Calculated properties

crystal & space group & system & method & remark & E$_{vac}$ − E$_{VBM}$ [eV] & experiment \\
\hline
ordered GeS$_{0.5}$Se$_{0.5}$ & Pmc2$_{1}$, #26 & nanosheet, thickness 1 layer & HSE06@PBE & - & 4.87 & GeS0.5Se0.5 (alloy, Pnma): ionisation energy = 5.6 eV (XPS) \\
PtSSe$_{3}$Sn & - & nanosheet & DFT (LDA) & doubtful & 5.79 & - \\
AlSe & - & nanosheet & DFT-PBE & - & 5.84 & - \\
Pb$_{6}$S$_{5}$Se & C2/m, #12 & (010) facet, film thickness 19.2 Å & DFT-HSE06 & - & 4.71 & - \\
Sb$_{2}$SnTe$_{4}$ & R-3m, #166 & nanosheet, thickness 1 layer & DFT (LDA) & - & 5.00 & - \\
wurtzite InSb & - & (10-10) facet, film thickness 12.0 Å & HSE06+D3(BJ) & - & 4.88 & InSb (F-43m): ionisation energy = 4.8 eV (sum of gap and electron affinity) \\
CGeSi$_{2}$ & P6$_{3}$mc, #186 & (11-20) facet, film thickness 6.9 Å & DFT-PBEsol & - & 4.57 & - \\
rock-salt ClCs & - & (001) facet, film thickness 14.2 Å & DFT-r2SCAN & - & 6.06 & ClCs (Pm-3m): ionisation energy = 7.71 eV (photoelectric threshold) \\
Pt2Se3Te & - & sheet & DFT-PBE & doubtful & 5.50 & - \\
SSeW & - & nanosheet & DFT-PBEsol & doubtful & 5.11 & - \\
rock-salt MgSe & Fm-3m & (001) surface, 13.6 Å film & DFT (LDA) & - & 5.45 & - \\
GaNbO4 & C2/m & (001) surface, 6.3 Å film & HSE06@PBE & - & 8.06 & - \\
GaN$_{3}$Sc$_{2}$ & P-3m1, #164 & (10-10) facet, film thickness 5.5 Å & revTPSS & - & 5.26 & - \\
I$_{6}$PbSn & R3, #146 & nanosheet, thickness 1 layer & DFT (LDA) & - & 6.39 & - \\
SiO2 & Pna21 & (100) surface, 5.1 Å film & PBE+D4 & - & 8.65 & SiO2 (amorphous): ionisation energy = 9.4 eV \\
Zn2NCl & P3m1 & sheet, 1 layer & PBE+D3(BJ) & doubtful & 3.97 & - \\
SeSiZr & P4/nmm, #129 & (100) facet, film thickness 7.2 Å & DFT-r2SCAN & - & 4.85 & - \\
alpha-Sn & - & (110) facet, 11.6-Å-thick slab passivated with hydrogen & DFT-PBEsol & - & 4.45 & - \\
K$_{4}$P$_{2}$Zn & R-3m, #166 & (11-20) facet, film thickness 8.5 Å & DFT-PBE & - & 2.77 & - \\
InAlPAs & Pm & (010) surface, 10.2 Å film & DFT-PBEsol & - & 5.26 & - \\
LaO$_{3}$Y & P3m1, #156 & (11-20) facet, film thickness 5.7 Å & DFT-PBE & - & 3.83 & - \\
AsGa$_{6}$P$_{5}$ & C2, #5 & (100) facet, film thickness 17.6 Å & HSE06@PBE & - & 5.64 & - \\
As$_{2}$Se$_{3}$ & C2/m, #12 & nanosheet, 3L & DFT-HSE06 & - & 5.49 & - \\
Hg3SeTe2 & I-4m2 & (100) surface, 9.0 Å film & DFT-PBEsol & - & 4.97 & - \\
AsGaInN & - & film with its surfaces parallel to the (11-20) planes, film thickness ~8 Å, plane indexed on the ordered lattice & DFT-PBE & - & 5.08 & - \\
ordered GaTe$_{0.5}$Se$_{0.5}$ & - & neutral selenium-on-tellurium antisite defect in a sheet, calculated in a cell of 36 atoms & DFT (LDA) & doubtful & 5.80 & - \\
CaSnO3 & R-3 & (0001) surface, 15.2 Å film & DFT-PBEsol & - & 4.37 & CaSnO3 (Pnma): ionisation energy = 8.305 eV (film, 12 nm, in situ UPS) \\
θ-Al$_{2}$O$_{3}$ & - & (100) facet, film thickness 17.4 Å & DFT-PBE & - & 6.84 & - \\
ordered Sn$_{0.5}$Ge$_{0.5}$SSe & - & nanosheet & revPBE+D3 & doubtful & 5.91 & - \\
CdHgCl4 & C2/m & sheet, 1 layer & PBE+D3(BJ) & - & 7.67 & - \\
ordered Cd$_{0.5}$Hg$_{0.5}$S$_{0.5}$Te$_{0.5}$ & P3m1, #156 & (11-20) facet, film thickness 8.7 Å & DFT-PBE & - & 5.36 & - \\
chalcopyrite CuInS$_{2}$ & - & (110) facet, film thickness 5.8 Å & DFT-PBE & - & 5.00 & CuInS2 (I-42d): ionisation energy = 5.05 eV \\